Simulation summary

- monoclinic monolithium phosphate (P2$_{1}$): DFT-r2SCAN net magnetic moment 0.00 μB/atom
- monoclinic Cu$_{2}$Ni$_{3}$O$_{8}$ (C2/m): r²SCAN+U formation energy -0.74 eV/atom
- tetragonal NaLa$_{2}$Ir (P4/mmm), treated as non-magnetic: DFT-r2SCAN formation energy -0.35 eV/atom
- cubic sodium hexabromorhenate(IV) (Fm$\bar{3}$m): r²SCAN+rVV10 volume 29.2 Å³/atom
- hexagonal Gd$_{2}$Ga$_{9}$ (P$\bar{6}$2m): DFT-r2SCAN bulk modulus 69 GPa
- orthorhombic BaLu$_{2}$O$_{4}$ (Cmcm): DFT-HSE06 computed least direct gap 4.42 eV
- tetragonal yttrium tetraboride (P4/mbm): DFT-r2SCAN bulk modulus 183 GPa; vs measured: bulk modulus = 185 GPa (powder, high-pressure X-ray diffraction)
- Bi2Hg3S2Cl8 (C2/m): r²SCAN+rVV10 computed band gap 3.37 eV; vs measured: band gap = 3.26 eV (optical measurement)
- orthorhombic Tl$_{3}$BaInTe$_{3}$ (Fmm2): r²SCAN+rVV10 computed band gap 0.35 eV
- hexagonal NaBC (P6$_{3}$/mmc): DD-RSH-CAM computed band gap 1.87 eV
- Mg3Ge2O5(OH)4 (P31m): r²SCAN+rVV10 bulk modulus 62 GPa
- tetragonal Ca$_{2}$ZnN$_{2}$ (I4/mmm): DFT-r2SCAN net magnetic moment 0.00 μB/atom
- cubic LiRh$_{6}$GaH (F$\bar{4}$3m): DFT-r2SCAN density 10.40 g/cm³, cohesive energy 4.53 eV/atom, states at Fermi level 1.01 per eV per atom
- triclinic magnesium tellurite (P1): r²SCAN+rVV10 formation energy -1.88 eV/atom
- cubic CaIrAs (P2$_{1}$3): DFT-r2SCAN volume 21.6 Å³/atom
- BaSrCd4 (Imm2): DFT-r2SCAN formation energy -0.37 eV/atom